DFT results

With PBEsol, we obtain for BaSrCu2Zn2 (P-3m1) an incompressibility of 42 GPa.

Calculations on KNa2P (Fm-3m) with PBEsol+D3(BJ) yield an effective mass of electrons of 0.14 m_0.

Calculations on Ba4GeP (P4/mmm) with r2SCAN yield a density of states within about 0.2 eV of the Fermi energy of 0.629 states/eV per atom.

Calculations on HfAs (R3m) with LAK yield an atomic volume of 20 Å³/atom.

With r2SCAN, we obtain for ZnIn2Se4 (P-42m) an effective mass of electrons of 0.15 m_0.

With PBEsol, we obtain for AlBN2 (P3m1) (at 2.5 GPa) (remark: without LO-TO splitting) a highest phonon wavenumber at q = 0 (without LO–TO splitting) of 1027 cm⁻¹.

Calculations on ZrV2N3 (R32) with MACE-MPA-0 (machine-learned potential) yield a VRH shear modulus G of 118.4 GPa, a Young's modulus (Voigt–Reuss–Hill average) of 303.8 GPa, a C11 of 402.0 GPa, a C12 of 138.7 GPa, a C13 of 146.8 GPa and a C33 of 434.2 GPa.

With rMS-RPBEl, we obtain for V3W5 (Im-3m) an atomic volume of 15 Å³/atom.

With PBEsol, we obtain for HfOsCoGa (F-43m) a C44 of 105.0 GPa, a Poisson's ratio (Voigt–Reuss–Hill average) of 0.311, a polycrystalline P-wave velocity of 4.912 km s⁻¹, an isotropic aggregate VS of 2.571 km s⁻¹ and a Debye temperature from elastic wave velocities of 352.7 K.

Calculations on MoWO6 (P4/n) with MACE-MPA-0 (machine-learned potential) yield a frequency of the highest optical mode at Γ in the computed cell of 987.3 cm⁻¹.

With HSEsol, we obtain for Fe3Se (Cmcm) a magnetization M of 2.3 μB per atom.

Calculations on BaMn2As2O (P4/mmm) with WC yield a magnetization M of 1.1 μB per atom.

Calculations on Sn2GePb5 (Cmm2) (+2% biaxial strain in the (001) plane) with PBEsol yield an atomic volume of 38 Å³/atom.

As measured, Ge0.875Sn0.125 (alloy, diamond cubic, biaxially strained, Fd-3m) has a highest zone-centre phonon of 291.1 cm⁻¹ (film, 300 K, Raman spectroscopy). With r2SCAN, we obtain for SnGe7 (Pmm2) (remark: without LO-TO splitting) a highest phonon wavenumber at q = 0 (without LO–TO splitting) of 285 cm⁻¹.

With optPBE-vdW, we obtain for Pb2Mn2S3Te (Pm) a magnetization M of 0.0 μB per atom.

Calculations on NaInTe2 (I-42d) with r2SCAN (remark: without LO-TO splitting) yield a highest phonon wavenumber at q = 0 (without LO–TO splitting) of 171 cm⁻¹.